Calculated properties

At the Slack's formula on r2SCAN+rVV10's elastic constants level, Tl2Cu2HfTe4 (thallium copper hafnium telluride) (space group C222, no. 21) shows a lattice thermal conductivity at 300 K by Slack's formula of 0.8 W/(m K). At the r2SCAN+rVV10 level, LiCu5Be(BF4)F12 (space group P-1, no. 2) shows a formation energy of -2.38 eV/atom. According to Boltzmann equation in PET-MAD, on a structure that the potential relaxed and DFT didn't, Li2CdSiO4 (space group I-42m, no. 121) (temperature: 300) has a share of the lattice thermal conductivity that is tunnelling between modes at 300 K by the Boltzmann equation in a learned potential of 3 %, a share of the heat-carrying phonons' scattering that is by four-phonon collisions at 300 K by the Boltzmann equation in a learned potential of 7 % and a free path beyond which half of the heat is carried at 300 K by the Boltzmann equation in a learned potential of 32.8 nm. At the PBEsol, quasi-harmonic to first order level, filled skutterudite LaOs4P12 (space group Im-3, no. 204) shows a mean linear thermal expansion at 300 K by PBEsol of 6.0 10⁻⁶/K, a mean linear thermal expansion from 300 to 1000 K by PBEsol of 7.0 10⁻⁶/K, a mean Grüneisen parameter at 300 K by PBEsol of 1.46 and a thermal pressure coefficient at 300 K by PBEsol of 3.35 MPa/K. At the r2SCAN meta-GGA level, CaPd2As2 (calcium palladium arsenide) (space group I4/mmm, no. 139) shows a highest zone-centre line's slope with pressure of 7.42 cm⁻¹ per GPa, a highest zone-centre line's Grüneisen parameter of 2.96, a highest Raman-active line's slope with pressure of 7.42 cm⁻¹ per GPa, a least Grüneisen parameter of a zone-centre line above 50 cm⁻¹ of 1.95, a bulk modulus under hydrostatic pressure of 97 GPa and a highest vibration at Γ, without the longitudinal shift of 243 cm⁻¹. At the RPBE level, YPt2 (space group Fd-3m) (compare: structure) shows a volume in RPBE of 19.37 Å³ per atom and a formation energy in RPBE of -1.080 eV per atom. In experiments on it, the volume is 18.34 Å³/atom (diffraction). At the an independent-particle absorption spectrum (r2SCAN+rVV10, shifted to HSE06's gap) level, Na4ZnPCl3 (space group P63/mmc, no. 194) shows a birefringence at 589 nm of 0.407, a refractive index at 589 nm of 2.12 and a theoretical height of the onset of absorption above the band gap of 0.03 eV. According to r2SCAN meta-GGA, orthorhombic PdGe has a theoretical band gap of 0.00 eV. According to r2SCAN meta-GGA, NaCl-type ScBi has a phonon-limited resistivity at 300 K along the best direction of 19.57 μΩ cm, a ratio of the highest to the lowest resistivity by direction of 1.00, a phonon-limited resistivity at 77 K by Ziman's formula in r2SCAN of 2.97 μΩ cm, a rise of the phonon-limited resistivity with temperature at 300 K in r2SCAN of 0.36 % per K, a Drude lifetime of the electrons at 300 K in r2SCAN of 40.7 fs and a plasma energy in r2SCAN of 2.48 eV. At the r2SCAN meta-GGA level, intermetallic CaMg2 (space group Fd-3m, no. 227) shows a share of sunlight that a flat surface absorbs of 19 %, a plasmonic quality −ε1/ε2 at 250 nm of 1.04, a reflectance at 250 nm of 54 %, a transmittance of daylight through a film 10 nm thick of 53 % and a contrast of the reflectance between polarisations at 250 nm of 0 points. At the r2SCAN+rVV10 level, NaPaKr2Cl6 (space group Fm-3m, no. 225) shows a formation energy of -1.76 eV/atom. According to r2SCAN+rVV10, Nb3Te4 (niobium telluride) (space group P63/m, no. 176) has a theoretical band gap of 0.00 eV. When it is measured, the band gap is 0 eV (Nb3Te4 type, a metal, no gap). According to phonons alone in PBEsol, at 300 K, LaCu2Si2 (lanthanum copper silicide) (space group I4/mmm, no. 139) has a mean free path of electrons at 300 K of 13.2 nm. At the r2SCAN meta-GGA level, Cs2CdF4 (cesium cadmium fluoride) (space group I4/mmm, no. 139) shows a density of 5.10 g/cm³, an energy above competing phases of -8 meV/atom and a cohesive energy of 3.63 eV/atom. At the r2SCAN with independent particles and G0W0's gap level, Ge2TeSe (space group R-3m, no. 166) (gap: G0W0, wavelength: 1064, thickness: 500) shows a spread of the onset of absorption between polarisations of 0.00 eV, a limiting solar efficiency of a film 500 nm thick of 10.4 % and an electronic permittivity by independent particles of 19.45. At the HSE06 hybrid DFT level, TaNb3O10 (tantalum niobium oxide) (space group P1, no. 1) shows a theoretical band gap of 4.19 eV. According to r2SCAN+rVV10, B2 ScAl (space group Pm-3m, no. 221) has a density of 3.14 g/cm³, an energy above competing phases of -22 meV/atom, a cohesive energy of 4.46 eV/atom and a states at Fermi level of 0.36 per eV per atom. At the r2SCAN meta-GGA level, Ba2Sr3Ge3 (barium strontium germanide) (space group I4cm, no. 108) shows a spin polarisation of the current, negative for the minority spin of 0.0 %, a lowest plasma frequency of any direction of 0.56 eV, a highest plasma frequency of any direction of 0.73 eV, a resistivity times mean free path of 269.4 10⁻¹⁶ Ω m², a resistivity times mean free path, along the best axis of 218.8 10⁻¹⁶ Ω m² and a resistivity times mean free path, along the worst axis of 501.8 10⁻¹⁶ Ω m². According to r2SCAN meta-GGA, LiNiO2 (lithium nickel oxide) (space group C2/m, no. 12) (remark: the magnetic order is undecided) has a largest atomic moment of 0.82 μB, a magnetisation of 0.35 T and a lead of parallel spins over the best other order of 1 meV per magnetic atom. According to r2SCAN meta-GGA, intermetallic V7Pt (space group Pm-3, no. 200) has a resistivity at 300 K of 56.9 μΩ cm. According to HSE06 hybrid DFT, CaZnAs4 (calcium zinc arsenide) (space group I41/a, no. 88) has a theoretical least direct gap of 1.41 eV. At the r2SCAN meta-GGA level, intermetallic Li8BaCd (space group R-3m, no. 166) shows a magnetic moment of 0.00 μB/atom. At the r2SCAN+rVV10 level, KAuO2 (potassium gold oxide) (space group Pmmm, no. 47) shows a density of 7.23 g/cm³, an energy above competing phases of -124 meV/atom and a cohesive energy of 3.55 eV/atom. In the lab, it shows a density of 7.06 g/cm³ (X-ray powder diffraction). At the r2SCAN meta-GGA level, NaSnSbTe3 (space group P3m1) shows an electronic permittivity of 20.09. According to r2SCAN meta-GGA, PtTe (platinum telluride) (space group R-3m, no. 166) has a resistivity at 300 K of 13.2 μΩ cm. According to r2SCAN meta-GGA, Tl2Hg(SeO3)2 (space group R-3m, no. 166) has a magnetic moment of 0.00 μB/atom. According to r2SCAN meta-GGA, NaCuF4 (space group P4/mbm) has a formation energy of -2.11 eV/atom. According to r2SCAN meta-GGA, CaZr2N3 (calcium zirconium nitride) (space group Immm, no. 71) has a volume of 12.7 Å³/atom. At the r2SCAN meta-GGA level, Rb2SnO2 (rubidium tin oxide) (space group P21/m, no. 11) shows a volume of 25.8 Å³/atom. Experimentally, Rb2SnO2 (P212121) has a volume of 24.10 Å³/atom (diffraction). According to r2SCAN+rVV10, SeBr2Cl2 (space group I-42m, no. 121) has a magnetic moment of 0.00 μB/atom. According to r2SCAN+rVV10, Th2FeSi3 (space group P6/mmm) has a largest atomic moment of 1.92 μB, a magnetisation of 0.00 T, a size of the spin polarisation at Fermi level of 0.0 % and a lead of parallel spins over the best other order of -67 meV per magnetic atom. At the r2SCAN+rVV10 level, SnBrF (space group P4/nmm, no. 129) shows a magnetic moment of 0.00 μB/atom.